DFT results

CuH4CoO4 (P-1), +1.6% uniaxial strain along [100] | rVV10 | volume per atom: 8.3 A^3/atom
Hf2ZrSe6 (P-3m1) | SevenNet-0+D3(BJ) (machine-learned potential) | volume per atom: 24.2 A^3/atom
CuAu-ordered AlGaN2 (P-4m2), +1% biaxial strain in the (001) plane | LDA | volume per atom: 11.0 A^3/atom
CoNiAl2 intermetallic (P4/mmm), -2.4% biaxial strain in the (110) plane | PBEsol | volume per atom: 11.4 A^3/atom
Hg5Se2Te3 (R3m) | r2SCAN | volume per atom: 33.1 A^3/atom
In2AlP2Sb (Imm2), +2% uniaxial strain along [001] | r2SCAN | volume per atom: 26.9 A^3/atom
V4CN3 (P3m1), at 1.5 GPa | SevenNet-l3i5 (machine-learned potential) | volume per atom: 10.9 A^3/atom
GeSn3C6 (R3m) | rev-vdW-DF2 | volume per atom: 13.1 A^3/atom
CsGaOS (Pmm2) | MACE-MPA-0 (machine-learned potential) | volume per atom: 24.3 A^3/atom
In2AlN3 (indium aluminum nitride) (P-3m1), at 8 GPa | r2SCAN | volume per atom: 10.8 A^3/atom
Al3BSb2As2 (Pmm2) | MACE-MPA-0 (machine-learned potential) | volume per atom: 23.7 A^3/atom
vacancy-ordered double perovskite Cs2SnI6, -1% uniaxial strain along [111] | PET-OMat-S (machine-learned potential) | volume per atom: 48.6 A^3/atom; vs observed: unstrained Cs2SnI6 (Fm-3m): volume = 43.67 Å³/atom (293 K, diffraction)
CuNi3Sn2Bi intermetallic (Cm), -1% uniaxial strain along [001] | PET-OMat-S (machine-learned potential) | volume per atom: 17.5 A^3/atom
SnSi5C6 (P3m1) | PBE | volume per atom: 11.4 A^3/atom
HfW2TiO8 (hafnium tungsten titanium oxide) (Cmm2), -1.5% biaxial strain in the (001) plane | PBE | volume per atom: 11.5 A^3/atom
NiBr2 (P42/mnm) | rev-vdW-DF2 (remark: doubtful) | volume per atom: 21.8 A^3/atom; vs observed: NiBr2 (R-3m): volume = 24.21 Å³/atom (diffraction)
CoNi2Pd2 intermetallic (R3m) | EAM (force field) | volume per atom: 12.8 A^3/atom
Cu2SSe (P3m1) | LDA | volume per atom: 17.2 A^3/atom
WMoO6 (Pmm2), at 20 GPa | PET-MAD-S 1.6 (machine-learned potential) | volume per atom: 12.6 A^3/atom
Ge3Si3N8 (Pm), -0.8% biaxial strain in the (001) plane | PBE | volume per atom: 11.5 A^3/atom
CoAgGa intermetallic (P3m1), no spin | PBE | volume per atom: 14.7 A^3/atom
HfSi2 (P6/mmm) | MACE-MPA-0 (machine-learned potential) | volume per atom: 16.9 A^3/atom; vs observed: HfSi2 (Cmcm): volume = 16.23 Å³/atom (diffraction)
W3Re (P4/mmm) | r2SCAN | volume per atom: 15.7 A^3/atom
Sn2LiAg3H4 (tin lithium silver hydride) (C2) | PET-OMat-S (machine-learned potential) | volume per atom: 15.2 A^3/atom
HfSi (hafnium silicide) (Cmmm) | PET-OMat-S (machine-learned potential) | volume per atom: 17.8 A^3/atom; vs observed: HfSi (Pnma): volume = 16.97 Å³/atom (diffraction)
TaWSSe3 (P3m1) | optB88-vdW | volume per atom: 21.3 A^3/atom
HfTi2O6 (hafnium titanium oxide) (C222) | PBE | volume per atom: 21.6 A^3/atom
LaCu2 intermetallic (P6/mmm) | PBE | volume per atom: 20.8 A^3/atom; vs observed: volume = 20.81 Å³/atom (diffraction)
HgSe (mercury selenide) (P3221) | PET-MAD-S 1.6 (machine-learned potential) | volume per atom: 28.0 A^3/atom; vs observed: HgSe (F-43m): volume = 28.07 Å³/atom (diffraction)
tetragonal PbTiO3 | PBE | volume per atom: 14.1 A^3/atom; vs observed: volume = 12.68 Å³/atom (298 K, diffraction)
TaNbSb2O10 (Pm), -1.5% biaxial strain in the (100) plane | PET-OMAD-S (machine-learned potential) | volume per atom: 13.5 A^3/atom
Ba2HgB2O6 (R-3m), at 2.5 GPa | MACE-MPA-0 (machine-learned potential) | volume per atom: 14.3 A^3/atom